Calculated properties

Within r2SCAN+U, at 300 K with vibrations, fingerite (Cu11V6O26) is found to have a volume at 300 K with vibrations by r2SCAN+U of 11.61 Å³ per atom. As measured, it has a volume of 11.49 Å³/atom (diffraction).
EuCu3O4 [Pm-3n] was studied in r2SCAN+U, at 300 K with vibrations, where its volume at 300 K with vibrations by r2SCAN+U equals 11.50 Å³ per atom.
Within r2SCAN+U, at 300 K with vibrations, ZnNi9O10 [P-1] is found to have a volume at 300 K with vibrations by r2SCAN+U of 9.33 Å³ per atom.
Within r2SCAN+U, at 300 K with vibrations, BaMn2O(PO4)2 [C2] is found to have a volume at 300 K with vibrations by r2SCAN+U of 13.46 Å³ per atom.
Within r2SCAN+U, at 300 K with vibrations, Cr2TiO5 [Cmcm] is found to have a volume at 300 K with vibrations by r2SCAN+U of 11.15 Å³ per atom.
Y4NiMn3O12 [P-1] was studied in r2SCAN+U, at 300 K with vibrations, where its volume at 300 K with vibrations by r2SCAN+U equals 11.21 Å³ per atom.
NiGeO3 [R-3] was studied in r2SCAN+U, at 300 K with vibrations, where its volume at 300 K with vibrations by r2SCAN+U equals 9.75 Å³ per atom.
CuFeO3 [R-3] was studied in r2SCAN+U, at 300 K with vibrations, where its volume at 300 K with vibrations by r2SCAN+U equals 9.87 Å³ per atom.
CdNiF6 [R-3] was studied in r2SCAN+U, at 300 K with vibrations, where its volume at 300 K with vibrations by r2SCAN+U equals 12.50 Å³ per atom.
Within r2SCAN+U, at 300 K with vibrations, Cr2TeO6 [P42/mnm] is found to have a volume at 300 K with vibrations by r2SCAN+U of 10.53 Å³ per atom. In the lab, it shows a volume of 10.35 Å³/atom (diffraction).
NiC2O4 [P21/c] was studied in r2SCAN+U, at 300 K with vibrations, where its volume at 300 K with vibrations by r2SCAN+U equals 10.04 Å³ per atom.
cochromite (CoCr2O4) was studied in r2SCAN+U, at 300 K with vibrations, where its volume at 300 K with vibrations by r2SCAN+U equals 10.50 Å³ per atom. Experimentally, it has a volume of 10.34 Å³/atom (diffraction).
Within r2SCAN+U, at 300 K with vibrations, calcite-type FeBO3 [R-3c] is found to have a volume at 300 K with vibrations by r2SCAN+U of 9.11 Å³ per atom. When it is measured, the volume is 8.95 Å³/atom (diffraction).